Calculated properties

Calculations on monoclinic NbO₄Y with r2SCAN meta-GGA yield an a-axis lattice constant of 7.079 Å, a unit-cell parameter b of 10.98 Å, a cell parameter along the c axis of 5.092 Å, a ρ of 5.527 g/cc, a ⟨d_NN⟩ of 1.953 Å and a conventional-cell β of 131.7 deg. In the lab, it shows a = 7.645, b = 10.999, c = 5.317 Å (structure refinement by Weitzel & Schröcke, on the paper's own axes) and a density of 5.52 g/cm³.
With r2SCAN+rVV10, we obtain for WMoSi3C5 (R3m) a DOS within ~0.2 eV of E_F of 0.307 states/eV per atom.